Computed values

* BaSrZrS4 (P21/m): DFT (r2SCAN) calculated smallest direct gap 2.757 eV
* In6PSb5 (Pmmm, no. 47): DFT (PBEsol) (remark: doubtful) reflectance at 589 nm 74.16 %, refractive index at 589 nm 3.032, extinction coefficient at 589 nm 5.540, extinction coefficient at 193 nm 2.076
* MnI2 (C2/m, no. 12), same cell size and shape as MnAt2: TPSSh largest spin moment on one atom 4.504 μB [experiment: unstrained MnI2 (hexagonal, P-3m1): ordered moment 4.6 μB (for Mn, neutron diffraction)]
* Ni2In (Fd-3m): DFT (r2SCAN) energy of formation -0.02 eV per atom
* Co4STe3 (P4mm): rev-vdW-DF2 calculated band gap 0.00 eV
* Ta6CuC3S6 (C2/m): MS0 (remark: doubtful: it includes the strain energy of another functional's geometry) energy of formation -0.79 eV per atom
* Eu2PBr (R-3m, no. 166), uniaxial strain ∥ [11-20]: -1%: SevenNet-0 (machine-learned potential) volume 29.5 Å³ per atom [experiment: unstrained Eu2PBr (R-3m): volume 30.39 Å³/atom (diffraction)]
* IrCr (P4/mmm, no. 123): DFT (PBEsol) density of states within about 0.4 eV of the Fermi level 1.042 states/eV per atom, largest spin moment on one atom 0.677 μB, magnetocrystalline anisotropy (positive for an easy axis) -0.053 meV/atom, magnetocrystalline anisotropy per volume (positive for an easy axis) -0.661 MJ/m³, orbital moment of the most magnetic element 0.010 μB
* PbGe2Cl6 (C2/m, no. 12), under uniaxial strain of -3% in the [100] direction, other dimensions fixed: PBE0 calculated smallest direct gap 4.432 eV
* GaNiLu2 (P4/mmm, no. 123): DFT (r2SCAN) (remark: doubtful) lattice constant c 6.990 Å
* AlZnCo2Cu2Ti2 (P-4m2, no. 115), same cell size and shape as Ti2Ir2Co2ZnAl: DFT (r2SCAN) bulk modulus 132 GPa
* PuGe3 (P4/mmm, no. 123): DFT (PBEsol) energy of formation -0.58 eV per atom
* LaLi2Si2 (P4/mmm, no. 123): DFT (PBEsol) energy of formation -0.44 eV per atom
* Ti4Pb2O9F2 (C2/m, no. 12), +2% equibiaxial strain in (010): DFT (PBEsol) hole mass (harmonic mean over directions) 3.403 m_e, energy relative to the unstrained cell 4.101 meV/atom, mean in-plane stress, positive in tension 3.247 GPa
* Ni2Fe3Mn2 (I4mm, no. 107): MEAM (force field) volume 11.7 Å³ per atom
* SrK2O2 (P-3m1, no. 164): DFT (PBEsol) calculated smallest direct gap 0.160 eV
* Ag5FI4 (I4/mmm, no. 139): DFT (PBEsol) calculated band gap 0.00 eV
* Fe5Al3 (Cmmm), -1.5% uniaxial strain along [001]: WC density of states within about 0.2 eV of the Fermi level 0.918 states/eV per atom, spin polarisation near the Fermi level -35.95 %, largest spin moment on one atom 1.966 μB
* GaCu2Fe (P4/mmm, no. 123), same cell size and shape as FeNi2Ga: hybrid DFT (HSE06) net moment 0.66 μB per atom
* CaFeNiSi2 (I-4m2): DFT (r2SCAN) lattice constant a 3.884 Å, lattice constant c 9.922 Å, density 4.676 g/cm³, mean distance to the nearest neighbour 2.425 Å
* Rb3FeH6 (Fm-3m): B1WC net moment 0.10 μB per atom
* GaSrP2O8 (C2/m, no. 12): OFR2 density of states within about 0.4 eV of the Fermi level 0.650 states/eV per atom
* Al4Co3 (I4/mmm, no. 139), +0.75% equibiaxial strain in (001): DFT (r2SCAN) (remark: doubtful) volume 12.6 Å³ per atom
* Sc2SeTe2 (R3m, no. 160): rev-vdW-DF2 energy of formation -1.35 eV per atom